{"formula": "rhombohedral FeNiHf2O6", "sg": "R3", "case": "+3% (0001) biaxial strain", "xc": "DFT (PBEsol)", "magnetic moment [μB per atom]": 0.60}
{"formula": "Cu2AlGaS4", "sg": "I-4", "case": "-3% biaxial strain in the (001) plane", "xc": "DFT (PBE)", "remark": "doubtful", "mean electronic relative permittivity": 7.655, "long-wavelength refractive index (mean over directions)": 2.767}
{"formula": "coesite (SiO2)", "case": "+1.5% (001) biaxial strain", "measured": "unstrained SiO2 (C2/c): volume 11.39 Å³/atom (diffraction)", "xc": "DFT (r2SCAN)", "volume [Å³ per atom]": 11.7}
{"formula": "monoclinic Mg3Zn3W2N8", "sg": "Pm", "xc": "DFT (PBEsol)", "electron effective mass [electron masses]": 0.99}
{"formula": "rhombohedral Bi", "sg": "R-3m", "measured": "volume 35.38 Å³/atom (diffraction)", "xc": "MACE-MPA-0 (machine-learned potential)", "volume [Å³ per atom]": 37.0}
{"formula": "SnTaS2Se2", "sg": "P3m1", "xc": "PBE+D3(BJ)", "volume [Å³ per atom]": 21.5}
{"formula": "orthorhombic TiBrCl", "sg": "Imma", "xc": "DFT (LDA)", "remark": "doubtful", "hole mass (harmonic mean over directions) [m_e]": 2.706}
{"formula": "hcp Li", "sg": "P63/mmc", "measured": "a = 3.111 Å (β (A3, hcp), below 78 K), density 0.544 g/cm³ (hcp, 78 K, X-ray diffraction)", "xc": "DFT (PBE)", "lattice constant a [Å]": 3.055, "lattice constant c [Å]": 4.976, "density [g/cm³]": 0.573, "mean distance to the nearest neighbour [Å]": 3.050, "shortest distance from Li to its first shell of neighbours [Å]": 3.050, "longest distance from Li to its first shell of neighbours [Å]": 3.055}